Simulation summary

When wolframite-type GaTaO4 (space group P2/c, No. 13) ((001) biaxial strain, ε∥ = +2.4%, ε⊥ = 0) is calculated with r²SCAN (remark: without LO-TO splitting), the highest-frequency Γ mode without LO–TO splitting is 790 cm^-1. We ran PBEsol on Ca3ZnN2O (space group P4/mmm, No. 123) and found that its wavenumber of the lowest-lying optical phonon at the Brillouin zone centre (negative if imaginary) is 128.8 cm^-1. When Y2Mn3NiGe4 (space group C222, No. 21) is calculated with PET-OMat-S (machine-learned potential), the heat of formation is -0.54 eV/atom. Measurements on NbSi2 (P6222) find a volume of 14.60 Å³/atom (diffraction). When C40 NbSi2 is calculated with r2SCAN+rVV10, the volume is 14.5 A^3/atom.